Calculated properties

formula & symmetry & system & functional & remark & result & expt. \\
\hline
AlGeNO2 & Imma & - & SevenNet-l3i5+D3(BJ) (machine-learned potential) & without LO-TO splitting & highest Γ-point phonon frequency 836 cm-1 & - \\
InPd6Te & P4/mmm & uniaxial [110] strain of +2% & r2SCAN & - & average DOS within approximately ±0.2 eV of the Fermi level 0.449 states/eV per atom; strain energy 2.303 meV atom⁻¹; uniaxial stress σ (positive in tension) 2.151 GPa & - \\
scrutinyite-type stannic oxide & - & - & rigid-ion Morse (force field) & - & atomic volume 11.8 Å3/atom & SnO2 (P42/mnm): volume 11.91 Å³/atom (diffraction) \\
hexagonal Ge2Bi2Te5 & P-3m1 & -2.4% biaxial strain in the (0001) plane, other dimensions held & rev-vdW-DF2 & doubtful: the gap is so narrow that the bands may be inverted & electron band mass 0.12 m0 & - \\
wolframite-type indium vanadate & P2/c & +1.6% isotropic strain within the (001) plane & HSE06 & - & theoretical energy band gap 3.02 eV & - \\
LiZrIrSn & F-43m & - & HSE06 & - & enthalpy of formation -0.95 eV per atom & - \\
CaSn3Zn2O6 & Cmm2 & - & r2SCAN+D3(BJ) & - & D_calc 5.022 g/cm^3; mean distance to the closest neighbouring atom 2.070 angstrom; lattice parameter along the a axis 5.466 angstrom; b-axis lattice constant 16.50 angstrom; c lattice constant 4.569 angstrom; average distance from the Ca site to its 4 nearest neighbors 2.274 angstrom & - \\
Hg3GeS2Se2 & Cmmm & - & PBEsol & - & enthalpy of formation -0.12 eV per atom & - \\
yttrium hexaboride (YB6) & Pm-3m & ε_biax = +2% in the (110) plane, all other strains zero & r2SCAN & - & mean distance to the closest neighbouring atom 1.847 angstrom; minimum first-shell coordination distance d_min of B 1.647 angstrom; largest B–ligand distance in the first coordination shell 1.765 angstrom & - \\
Y3RuZn3Ge2 & P-62m & - & HSE06 & - & theoretical energy band gap 0.00 eV & - \\
NaBaTiBiO6 & F-43m & +1% biaxial strain in the (001) plane, other dimensions held & HSE06 & doubtful: two programs disagree under PBEsol & theoretical energy band gap 2.15 eV & - \\
wurtzite mercuric selenide & - & - & SOGGA & - & Voigt–Reuss–Hill shear modulus 13.87 GPa; Young's modulus (Voigt–Reuss–Hill average) 38.26 GPa; elastic modulus C11 72.80 GPa; elastic modulus C12 47.10 GPa; elastic modulus C13 38.03 GPa; elastic modulus C33 83.21 GPa & HgSe (F-43m): shear modulus 14.8 GPa (isotropic average of measured elastic constants) \\